First-principles data

[sX-LDA] InAlS2 (P-1): calculated electronic band gap = 0.57 eV
[HISS] Al4 Cu1 Ir2 Ni1 (Cmmm, orthorhombic): calculated electronic band gap = 0.00 eV
[DFT-PBEsol] calcium oxide (P63/mmc, hexagonal): static k value = 14.0 [experiment: CaO (Fm-3m): static permittivity 12.01 (273 K, at 1 kHz and 10 kHz, capacitance)]
[DFT-r2SCAN] As1 V3 (Pm-3n, cubic), keeping the V3P lattice (remark: doubtful: the average over energy may be far from the value at the Fermi level itself, and can even change the other way): density of electronic states g(E) within roughly 0.2 eV on either side of the Fermi level = 0.491 states/eV per atom
[DFT (LDA)] 2H-TaS2 (P63/mmc), +1.5% biaxial strain in the (0001) plane: V/N = 18.2 Å³/atom [experiment: unstrained TaS2 (P63/mmc): volume 19.18 Å³/atom (diffraction)]
[r2SCAN+rVV10] Au2 Br5 I3 Tl2 (P1, triclinic), -1.5% biaxial strain parallel to (001): V/N = 34.0 Å³/atom
[DFT-PBEsol] yttrium orthoaluminate (Imma, orthorhombic), under uniaxial strain of -1% in the [100] direction (remark: without LO-TO splitting): maximum zone-center phonon frequency (no LO-TO splitting) = 766 cm^-1
[DFT (LDA)] Ge1 In1 Te2 (R-3m, rhombohedral): V/N = 27.0 Å³/atom
[PET-OMAD-S+D3(BJ) (machine-learned potential)] In1 S1 Sb1 Se2 (P3m1, trigonal): heat of formation = -0.43 eV per atom
[DD-r2SCANH] Li1 Mg1 Rb1 Se2 (I-4m2, tetragonal): calculated electronic band gap = 4.46 eV
[DFT-HSE06] Mo1 N2 V1 (Pnnm, orthorhombic), keeping the NbMoN2 lattice: density of electronic states g(E) within roughly 0.2 eV on either side of the Fermi level = 0.429 states/eV per atom
[rVV10] Br1 I2 Sc1 (C2/m, monoclinic), under 6 GPa pressure (remark: without LO-TO splitting): maximum zone-center phonon frequency (no LO-TO splitting) = 282 cm^-1
[DFT-HSE06] Be2 Mg1 S4 Zn1 (P-42m, tetragonal), +1% biaxial strain parallel to (001): calculated direct gap Eg,dir = 4.217 eV, strain-induced change in total energy = 1.226 meV atom⁻¹, mean biaxial stress (tension positive) = 1.103 GPa
[AM05] Ir1 Ru1 Si2 Sr1 (I-4m2, tetragonal): V/N = 17.6 Å³/atom
[GW (G₀W₀@PBE)] bismuth sulfobromide (P21/m, monoclinic), -1.6% biaxial strain parallel to (100): calculated electronic band gap = 2.24 eV [experiment: unstrained BiSBr (Pnma): optical gap 1.96 eV (optical absorption)]
[AM05] N2 Ni1 Pt1 Sr4 Zn2 (I4/mmm, tetragonal): density of electronic states g(E) within roughly 0.4 eV on either side of the Fermi level = 0.645 states/eV per atom, energy of mixing ΔE_mix (reference states: Sr2NiZnN and Sr2PtZnN, both in space group P4/mmm) = -8.509 meV atom⁻¹
[r2SCAN+D3(BJ)-ATM] C1 F1 O3 Rb1 Sr1 (P-6m2, hexagonal), -1% biaxial strain parallel to (10-10): lowest Γ-point phonon frequency excluding acoustic modes (imaginary reported as negative) = 92.66 cm^-1, average electronic part of the relative permittivity = 2.335, mean long-wavelength refractive index = 1.528
[MS0] Cl4 F4 K3 Rb1 (Amm2, orthorhombic): energy of mixing ΔE_mix (reference states: RbClF and KClF, both in space group I4/mmm) = 4.699 meV atom⁻¹
[DFT-HSE06] GaIn3As4 (Pmn21): V/N = 27.0 Å³/atom
[DFT-r2SCAN] Al1 As2 In3 P2 (R3m, rhombohedral): V/N = 25.7 Å³/atom
[DFT-r2SCAN] TaNb5C3 (R3): density of electronic states g(E) within roughly 0.2 eV on either side of the Fermi level = 0.279 states/eV per atom
[DFT-PBEsol] As1 Ga2 In3 P4 (Imm2, orthorhombic): heat of formation = -0.25 eV per atom
[DFT-r2SCAN] Al1 B3 Sb4 (R3m, rhombohedral): density of electronic states g(E) within roughly 0.2 eV on either side of the Fermi level = 0.085 states/eV per atom
[DFT-PBEsol] Al5 As4 N1 (Imm2, orthorhombic), keeping the Ga5NAs4 lattice: density of electronic states g(E) within roughly 0.2 eV on either side of the Fermi level = 0.020 states/eV per atom